Simulation summary

Measurements on ZnNa2Se2 (Ibam) find a band gap of 2.9 eV (powder, diffuse reflectance). Calculations on ZnNa2Se2 [#72] with HSE06 yield a calculated band gap of 2.82 eV. Calculations on Mn3ZnCa2N4 [#156] with r2SCAN+rVV10 yield a net magnetization of 0.00 μB per atom. With r2SCAN+U, we obtain for Mn4O5 [#11] a mass per unit volume of 4.85 g/cm3, an energy relative to competing phases of 44 meV atom⁻¹ and an electronic DOS g(EF) of 0.03 per eV per atom. With r2SCAN, we obtain for MgKAs [#129] a mass per unit volume of 2.86 g/cm3, an energy relative to competing phases of -123 meV atom⁻¹ and an E_coh of 2.66 eV/atom.